Simulation summary

When S substituting for O (6-fold site) in RbSr2BiO5 (Immm) (1 in 20) is calculated with GGA-PBEsol, the computed widest gap in the density of states around EF is 1.261 eV and the computed HOMO-LUMO energy gap ΔEHL is 1.261 eV.
We ran HSE on CdZnO₂ (P4̄m2) and found that its computed widest gap in the density of states around EF is 1.441 eV and its computed HOMO-LUMO energy gap ΔEHL is 1.441 eV.
When MgZn₃Si₂O₈ (Imm2) is calculated with GW (G0W0@r²SCAN), the computed widest gap in the density of states around EF is 4.837 eV and the computed HOMO-LUMO energy gap ΔEHL is 4.837 eV.
We ran HSE on In substituting for Ga (site 5 of 5) in Ga5Al2Sb7 (Cm) (1 in 15) and found that its computed widest gap in the density of states around EF is 0.902 eV and its computed HOMO-LUMO energy gap ΔEHL is 0.902 eV.
We ran r²SCAN+rVV10 on a Cu substitutional on Sb (Cu_Sb) (next to 3 Se and 3 Te) in Sb₂Se₂Te (R3m) (1/14 substitution) and found that its computed widest gap in the density of states around EF is 0.441 eV and its computed HOMO-LUMO energy gap ΔEHL is 0.000 eV.
We ran PBEsol+D3(BJ) on SrTe3 (P-421m) and found that its computed widest gap in the density of states around EF is 0.571 eV and its computed HOMO-LUMO energy gap ΔEHL is 0.571 eV.
When a Se substitutional on S (Se_S) (next to 4 Mg) in Mg₂HgZnS₄ (R3m) (25% Se-doped) is calculated with HISS, the computed widest gap in the density of states around EF is 2.543 eV and the computed HOMO-LUMO energy gap ΔEHL is 2.543 eV.
We ran revM11 on Sn2HgSe3 (C2/c) (remark: doubtful) and found that its computed widest gap in the density of states around EF is 4.948 eV and its computed HOMO-LUMO energy gap ΔEHL is 4.948 eV.
We ran GW (G0W0@r²SCAN) on an In substitutional on Al (In_Al) in MgAl₂Se₄ (P4̄2m) (1/8 substitution) and found that its computed widest gap in the density of states around EF is 3.341 eV and its computed HOMO-LUMO energy gap ΔEHL is 3.341 eV.
Experimentally, SnO2 (P42/mnm) has a band gap of 3.5 eV (n-type electrode). When Ir substituting for Sn in rutile SnO2 (P42/mnm) (1 in 8) is calculated with HSE, the computed widest gap in the density of states around EF is 1.750 eV, the computed HOMO-LUMO energy gap ΔEHL is 1.750 eV, the net spin magnetisation per cell is 1 μ_B and the largest atomic spin magnetic moment is 0.603 μ_B.
We ran GFN1-xTB (tight binding) on Se substituting for S in PdPt3S4 (P42/m) (1 in 16) and found that its computed widest gap in the density of states around EF is 0.289 eV and its computed HOMO-LUMO energy gap ΔEHL is 0.289 eV.
When a neutral Cd vacancy (site 3 of 3) in Cd3ZnSe4 (Pm) (32-atom cell) is calculated with HSE (remark: doubtful: the run may have ended in a false, metastable or unconverged electronic or spin state), the computed widest gap in the density of states around EF is 1.678 eV and the computed HOMO-LUMO energy gap ΔEHL is 0.000 eV.
We ran HSE on a Pb substitutional on In (Pb_In) in YScInN₃ (Pmmn) (1/8 substitution) and found that its computed widest gap in the density of states around EF is 1.315 eV and its computed HOMO-LUMO energy gap ΔEHL is 0.000 eV.
When P substituting for S in MgAg2GeS4 (I-4) (1 in 16) is calculated with optB86b-vdW, the computed widest gap in the density of states around EF is 0.861 eV and the computed HOMO-LUMO energy gap ΔEHL is 0.208 eV.
When CuAuF5 (C2/c) is calculated with r²SCAN+rVV10, the computed widest gap in the density of states around EF is 1.542 eV and the computed HOMO-LUMO energy gap ΔEHL is 1.542 eV.
When Mg₃Zn₄Se₇ (R3m) is calculated with GGA-PBEsol, the computed widest gap in the density of states around EF is 1.456 eV and the computed HOMO-LUMO energy gap ΔEHL is 1.456 eV.
When undoped CdS (sphalerite, F-43m) is measured, the band gap is 2.42 eV (298 K). We ran r²SCAN on a Pt substitutional on Cd (Pt_Cd) in zinc-blende cadmium monosulfide (1/16 substitution) and found that its computed widest gap in the density of states around EF is 0.381 eV and its computed HOMO-LUMO energy gap ΔEHL is 0.000 eV.
In experiments on undoped SiO2 (amorphous, fused silica), the band gap is 9.0 eV (298 K). When F substituting for O (site 2 of 4) in SiO2 (Pmma) (1 in 24) is calculated with evGW@r²SCAN (remark: doubtful: the cell's symmetry or starting geometry may have kept it from a lower structure), the computed widest gap in the density of states around EF is 5.496 eV and the computed HOMO-LUMO energy gap ΔEHL is 5.496 eV.
As measured, undoped TaNO (P21/c) has a band gap of 2.5 eV (approximate value). When a La substitutional on Ta (La_Ta) in beta-TaNO (P2₁/c) (1/8 substitution) is calculated with DSH, the computed widest gap in the density of states around EF is 3.158 eV and the computed HOMO-LUMO energy gap ΔEHL is 3.158 eV.
When HfTiNi2Si2 (R3m) is calculated with HISS, the computed widest gap in the density of states around EF is 0.922 eV and the computed HOMO-LUMO energy gap ΔEHL is 0.922 eV.
We ran r²SCAN+D3(BJ)-ATM on Br substituting for Cl in CuH3NCl (I213) (1 in 8) and found that its computed widest gap in the density of states around EF is 2.486 eV and its computed HOMO-LUMO energy gap ΔEHL is 2.486 eV.
We ran HSE on a Ga substitutional on Sn (Ga_Sn) in CaSnF₆ (Fm3̄m) (1/4 substitution) and found that its computed widest gap in the density of states around EF is 6.677 eV, its computed HOMO-LUMO energy gap ΔEHL is 0.938 eV, its net spin magnetisation per cell is 1 μ_B and its largest atomic spin magnetic moment is 0.158 μ_B.
When a Mn substitutional on Ni (Mn_Ni) in Ni₂SiO₄ (dinickel orthosilicate) (Fd3̄m) (1/8 substitution) is calculated with RS-DDH, the computed widest gap in the density of states around EF is 2.817 eV, the computed HOMO-LUMO energy gap ΔEHL is 2.817 eV, the net spin magnetisation per cell is 19 μ_B and the largest atomic spin magnetic moment is 4.530 μ_B.
Measurements on ZnSiP2 (I-42d) find a band gap of 2.13 eV (chalcopyrite, 300 K, pseudodirect, undoped). We ran mBJ on chalcopyrite ZnSiP2 (I-42d) and found that its computed widest gap in the density of states around EF is 2.049 eV and its computed HOMO-LUMO energy gap ΔEHL is 2.049 eV.
In experiments on undoped NbS3 (P-1), the band gap is 1.0 eV (photoconduction edge). We ran HSE06+D3(BJ) on Zr substituting for Nb (site 1 of 2) in NbS3-I (P-1) (1 in 8) and found that its computed widest gap in the density of states around EF is 0.347 eV and its computed HOMO-LUMO energy gap ΔEHL is 0.000 eV.
We ran rev-vdW-DF2 on a Sc substitutional on Zr (Sc_Zr) in ZrTeSe₄ (P2/m) (1/4 substitution) and found that its computed widest gap in the density of states around EF is 0.681 eV and its computed HOMO-LUMO energy gap ΔEHL is 0.000 eV.
In experiments on LaPO4 (P21/c), the band gap is 8.7 eV. We ran HSE on LaPO₄ (lanthanum(III) phosphate) (P6₂22) and found that its computed widest gap in the density of states around EF is 7.055 eV and its computed HOMO-LUMO energy gap ΔEHL is 7.055 eV.
When HfTi₃O₈ (Cm) is calculated with DFT-LDA, the computed widest gap in the density of states around EF is 2.231 eV and the computed HOMO-LUMO energy gap ΔEHL is 2.231 eV.
When NaLaS₂O₈ (P1̄) is calculated with HSE, the computed widest gap in the density of states around EF is 7.448 eV and the computed HOMO-LUMO energy gap ΔEHL is 7.448 eV.
We ran DFT-LDA on Ga substituting for Ti in TiSi2C3 (P3m1) (1 in 9) and found that its computed widest gap in the density of states around EF is 1.262 eV and its computed HOMO-LUMO energy gap ΔEHL is 0.000 eV.
In experiments on undoped Cu2ZnGeS4 (wurtz-stannite, Pmn21), the band gap is 2.25 eV (direct). When an Ir substitutional on Ge (Ir_Ge) in wurtzite-stannite CZGeS (Pmn2₁) (1/4 substitution) is calculated with HSE, the computed widest gap in the density of states around EF is 0.666 eV, the computed HOMO-LUMO energy gap ΔEHL is 0.666 eV, the net spin magnetisation per cell is 1 μ_B and the largest atomic spin magnetic moment is 0.403 μ_B.
In experiments on undoped AgInO2 (3-layer polytype, R-3m), the band gap is 2.05 eV (powder, diffuse reflectance). We ran HSE on an Y substitutional on In (Y_In) in delafossite silver indium oxide (1/7 substitution) and found that its computed widest gap in the density of states around EF is 1.943 eV and its computed HOMO-LUMO energy gap ΔEHL is 1.943 eV.